Compound  Symmetry  Case  Method  Remark  Result  measured
SnSi4C5  P3m1, No. 156  substitutional Al impurity at the Sn site, 1 out of 7  r²SCAN  doubtful: the moment doesn't fit the electron count, so bands are partly filled on this k-mesh  calculated largest eigenvalue gap in the neighborhood of the Fermi level 0.965 eV; calculated energy gap between occupied and unoccupied states 0.000 eV  -
Sn3GeO8  Pmmm, No. 47  substitutional Al impurity at the Sn site (site 2 of 3), 1 out of 6  SCAN  -  calculated largest eigenvalue gap in the neighborhood of the Fermi level 1.914 eV; calculated energy gap between occupied and unoccupied states 0.000 eV  -
NaBH8O7  P-1  neutral O vacancy (site 5 of 7), 34-atom cell  HSE06@PBE  -  calculated largest eigenvalue gap in the neighborhood of the Fermi level 6.338 eV; calculated energy gap between occupied and unoccupied states 6.338 eV  -
zinc germanium dinitride  R-3m, No. 166  substitutional Mg impurity at the Zn site, 1 out of 7  r²SCAN  -  calculated largest eigenvalue gap in the neighborhood of the Fermi level 1.449 eV; calculated energy gap between occupied and unoccupied states 1.449 eV  undoped ZnGeN2 (orthorhombic, Pna21): band gap = 3.3 eV
Zr3SiO8  Cmmm, No. 65  substitutional Nb impurity at the Zr site (site 2 of 2), 1 out of 6  r²SCAN  -  calculated largest eigenvalue gap in the neighborhood of the Fermi level 1.491 eV; calculated energy gap between occupied and unoccupied states 0.944 eV  -
Cd3Hg2S5  R3m, No. 160  -  PBE  -  calculated largest eigenvalue gap in the neighborhood of the Fermi level 0.497 eV; calculated energy gap between occupied and unoccupied states 0.497 eV  -
In4AsP3  P-43m, No. 215  neutral P-site vacancy, cell size N_atoms = 32  HSE06  doubtful: the moment doesn't fit the electron count, so bands are partly filled on this k-mesh  calculated largest eigenvalue gap in the neighborhood of the Fermi level 0.362 eV; calculated energy gap between occupied and unoccupied states 0.000 eV; total spin magnetic moment of the cell 0.500 μB; maximum local spin moment 0.034 μB  -
InAl3O6  R3, No. 146  substitutional Zn impurity at the In site, 1 out of 4  PBEsol  -  calculated largest eigenvalue gap in the neighborhood of the Fermi level 3.789 eV; calculated energy gap between occupied and unoccupied states 0.000 eV  -
Cd2MgZnS3Te  Pm  -  PBEsol  -  calculated largest eigenvalue gap in the neighborhood of the Fermi level 1.121 eV; calculated energy gap between occupied and unoccupied states 1.121 eV  -
K2HgO2  I4/mmm, No. 139  substitutional Sb impurity at the Hg site, 1 out of 5  HSE06@PBE  -  calculated largest eigenvalue gap in the neighborhood of the Fermi level 1.790 eV; calculated energy gap between occupied and unoccupied states 1.280 eV; total spin magnetic moment of the cell 1 μB; maximum local spin moment 0.173 μB  -
SnSi6C7  R3m  -  HSE06  -  calculated largest eigenvalue gap in the neighborhood of the Fermi level 1.488 eV; calculated energy gap between occupied and unoccupied states 1.488 eV  -
cristobalite silicon dioxide  P4_12_12, No. 92  -  HSE06@PBE  -  calculated largest eigenvalue gap in the neighborhood of the Fermi level 7.369 eV; calculated energy gap between occupied and unoccupied states 7.369 eV  SiO2 (amorphous): band gap = 8.9 eV (approximate)
Mo2S3Se  P3m1, No. 156  substitutional P impurity at the Se site, 1 out of 4  optB88-vdW  -  calculated largest eigenvalue gap in the neighborhood of the Fermi level 0.344 eV; calculated energy gap between occupied and unoccupied states 0.000 eV  Mo2S3Se (alloy, P63/mmc): optical gap = 1.79 eV (1 layer, photoluminescence)
titania  P3_121, No. 152  neutral Ti-site vacancy, cell size N_atoms = 27  PBE  -  calculated largest eigenvalue gap in the neighborhood of the Fermi level 2.048 eV; calculated energy gap between occupied and unoccupied states 0.323 eV  undoped TiO2 (phase not stated): band gap = 3.03 eV (0 K)
CsCl-type caesium bromide  -  substitutional Se impurity at the Br site, 1 out of 16  PBE+D3  -  calculated largest eigenvalue gap in the neighborhood of the Fermi level 3.692 eV; calculated energy gap between occupied and unoccupied states 0.000 eV  undoped CsBr (Pm-3m): band gap = 7.3 eV
CaPbMo2O8  I-4, No. 82  substitutional vanadium impurity at the Mo site (site 1 of 2), 1 out of 4  AM05  -  calculated largest eigenvalue gap in the neighborhood of the Fermi level 2.175 eV; calculated energy gap between occupied and unoccupied states 0.000 eV  -
HfSnS4  P3m1, No. 156  neutral S-site vacancy (site 3 of 4), cell size N_atoms = 24  r²SCAN  doubtful: the moment doesn't fit the electron count, so bands are partly filled on this k-mesh  calculated largest eigenvalue gap in the neighborhood of the Fermi level 0.895 eV; calculated energy gap between occupied and unoccupied states 0.000 eV  -
Ga7P6As  Cm, No. 8  substitutional Al impurity at the Ga site (site 2 of 4), 1 out of 14  HSE06@PBE  -  calculated largest eigenvalue gap in the neighborhood of the Fermi level 2.139 eV; calculated energy gap between occupied and unoccupied states 2.139 eV  -
Al2Se2ClBr  Pmm2  under -1.2% of biaxial strain in the (001) plane (on the ordered crystal's own axes)  PBE+D3(BJ)  -  calculated largest eigenvalue gap in the neighborhood of the Fermi level 1.074 eV; calculated energy gap between occupied and unoccupied states 1.074 eV  -
BaCd2P2  P-3m1, No. 164  -  AM05  -  calculated largest eigenvalue gap in the neighborhood of the Fermi level 0.704 eV; calculated energy gap between occupied and unoccupied states 0.704 eV  band gap = 1.46 eV (powder, photoluminescence)
elemental phosphorus  -  substitutional Sb in a sheet, 1 out of 32  HSE06@PBE  -  calculated largest eigenvalue gap in the neighborhood of the Fermi level 2.539 eV; calculated energy gap between occupied and unoccupied states 2.539 eV  -
Li2AgSb  Cmcm, No. 63  -  r²SCAN  -  calculated largest eigenvalue gap in the neighborhood of the Fermi level 0.473 eV; calculated energy gap between occupied and unoccupied states 0.473 eV  -
SnGeO2  P4/nmm  -  PBEsol0  -  calculated largest eigenvalue gap in the neighborhood of the Fermi level 2.167 eV; calculated energy gap between occupied and unoccupied states 2.167 eV  -
titanium trisulphide  -  nanosheet  r²SCAN  -  calculated largest eigenvalue gap in the neighborhood of the Fermi level 0.529 eV; calculated energy gap between occupied and unoccupied states 0.529 eV  -